Calculations on KCu4AsS4 in P21, no. 4 with PBE0 yield a cell parameter a of 6.618 angstrom, a unit-cell parameter b of 6.465 angstrom, a unit-cell edge length c of 9.626 angstrom and a β angle of 103.90 °. Calculations on rutile-type manganese(II) fluoride (after r2SCAN+U structural relaxation) with HSE (remark: on the structure from r²SCAN+U) yield an ε_inf of 2.28. When it is measured, the electronic permittivity is 2.25 (rutile, single crystal, along c, infrared reflectivity). Calculations on LaIn3 in Pm-3m, no. 221 with HSEsol yield a Debye temperature of 232 K. In experiments on LaIn3 (Pm-3m), the Debye temperature is 170 K (AuCu3 type, calorimetric, fit to heat capacity over 7-300 K). Calculations on KIn(TeO3)2 in Pnma, no. 62 with HSE yield a theoretical energy gap of 4.27 eV. Calculations on Ga2SnGeS6 in Fdd2, no. 43 with LDA yield a heat of formation of -0.51 eV per atom. Calculations on beta-germanium disulfide in P21/c, no. 14 with SCAN yield an average volume per atom of 27.4 Å3/atom. In the lab, it shows a volume of 25.78 Å³/atom (diffraction). Calculations on sursassite Mn2Al3Si3O11(OH)3 with vdW-DF2 yield a shear modulus (isotropic average) of 69.6 GPa, an isotropic modulus of elasticity E of 175 GPa, a Poisson's ratio of a randomly oriented polycrystal of 0.260, an elastic stiffness constant C11 of 197 GPa, an elastic stiffness constant C12 of 77.4 GPa and an elastic stiffness constant C13 of 76.6 GPa. Calculations on thallium selenoiodide (Tl6SeI4) in P4/mnc, no. 128 with revPBE+D3 yield a heat of formation of -0.58 eV per atom. In experiments on it, the formation enthalpy is -609.7 kJ/mol (298 K, EMF). Calculations on CoF2 in P42/mnm with rVV10 (remark: in its own antiferromagnetic order) yield a net spin moment of 0.00 μB per atom. With vdW-DF3-opt2, we obtain for Ba2Cu3O4Cl2 in I4/mmm, no. 139 a longitudinal elastic wave velocity of 4.21 km/s, a transverse acoustic velocity of 2.19 km/s and a Debye temperature of 254 K. Calculations on kesterite-type copper zinc germanium sulfide (r2SCAN-optimized structure) with r²SCANh yield a theoretical energy gap of 1.71 eV. In the lab, it shows a band gap of 2.11 eV (10 K, optical transmission). With GGA-PBEsol, we obtain for B1 tantalum carbide an incompressibility of 346 GPa. When TaC (Fm-3m) is measured, the bulk modulus is 344 GPa (room-temperature experiment of Brown et al. 1966). Calculations on europium(II) fluoride (EuF2) in Fm-3m, no. 225 with optB88-vdW yield a net spin moment of 2.33 μB per atom. Calculations on η-TiNi3 in P63/mmc with revTPSS yield a cell parameter a of 5.035 angstrom and a unit-cell edge length c of 8.206 angstrom. In the lab, it shows a = 5.09, c = 8.29 Å (DO24). Calculations on C16 Zr2Ni in I4/mcm with r²SCAN+D3 yield a shear modulus (isotropic average) of 18.5 GPa, an isotropic modulus of elasticity E of 53.0 GPa, a Poisson's ratio of a randomly oriented polycrystal of 0.430, an elastic stiffness constant C11 of 172 GPa, an elastic stiffness constant C12 of 138 GPa and an elastic stiffness constant C13 of 90.9 GPa. In experiments on it, the C11 is 154.77 GPa (single crystal, 293 K), the C12 is 134 GPa (CuAl2 (C16) type) and the C13 is 85.7 GPa (single crystal, 293 K). In experiments on Zr2Ni (I4/mcm), the Young's modulus is 76.82 GPa (polycrystal, film, nanoindentation). With GGA-PBEsol, we obtain for La10OSe14 in I41/acd a cell parameter a of 15.759 angstrom and a unit-cell edge length c of 20.824 angstrom. When La10OSe14 (I41/acd) is measured, a = 15.92, c = 21.065 Å (293 K, diffraction).